Calculated properties

According to SevenNet-l3i5 (machine-learned potential), orthorhombic MnFePtNi in Pmmm (uniaxial strain ε = +0.8% along [100]) has a strain energy of 0.403 meV per atom and a uniaxial stress (tension positive) of 1.292 GPa.
At the DFT (LDA) level, alpha-PbO in P4/nmm (-1.5% biaxial strain in the (001) plane) shows a strain energy of 3.865 meV per atom and a mean biaxial stress (tension positive) of -2.239 GPa.
According to PET-OMat-S (machine-learned potential), hexagonal Zr6GaSn in P-6m2 (under biaxial strain of -1% in the (0001) plane) has a strain energy of 2.477 meV per atom and a mean biaxial stress (tension positive) of -1.957 GPa.
According to MACE-MPA-0+D3(BJ) (machine-learned potential), trigonal ZrTiS4 in P-3m1 (remark: without LO-TO splitting) has a highest phonon wavenumber at q = 0 (without LO–TO splitting) of 344 1/cm.
At the MACE-MPA-0 (machine-learned potential) level, orthorhombic RuNbO4 in Cmmm (uniaxial strain ε = -2.4% along [010]) shows a strain energy of 5.032 meV per atom and a uniaxial stress (tension positive) of -5.855 GPa.
According to PET-OMat-S (machine-learned potential), wurtzite AlAs in P63mc (+2.4% biaxial strain in the (10-10) plane) has a V/N of 24.4 Å³/atom. In the lab, unstrained AlAs (F-43m) shows a volume of 22.67 Å³/atom (diffraction).
According to DFT-PBEsol, monoclinic Hf3Nb2Mo3N8 in Pm (uniaxial strain ε = +3% along [100]) has a V/N of 10.8 Å³/atom.
According to DFT-PBEsol, orthorhombic W2MoSi6 in C222 (under biaxial strain of -1.2% in the (100) plane) has a lowest q = 0 optical phonon frequency ν_opt (minus sign if imaginary) of 159.0 1/cm.
According to DFT-PBE, cubic iron in Fm-3m (under biaxial strain of -0.8% in the (001) plane) (remark: doubtful) has a density of states within about 0.2 eV of the Fermi energy of 1.712 states/eV per atom, a mean Fermi speed of 3.549 10⁵ m/s, a strain energy of 1.713 meV per atom and a mean biaxial stress (tension positive) of -3.628 GPa.
At the DFT-PBE level, tetragonal Sr2ZrRuO6 in P4/mmm (initialized in the P4/mmm phase) shows a V/N of 13.5 Å³/atom.
According to PET-OMat-S (machine-learned potential), tetragonal FePt2Co in P4/mmm has a formation energy per atom of -0.19 eV/atom.
At the DFT-PBEsol level, monoclinic Fe3CoMn3 in Cm (under biaxial strain of +0.5% in the (100) plane) (remark: doubtful) shows a density of states within about 0.2 eV of the Fermi energy of 1.554 states/eV per atom, a strain energy of 0.758 meV per atom and a mean biaxial stress (tension positive) of 2.357 GPa.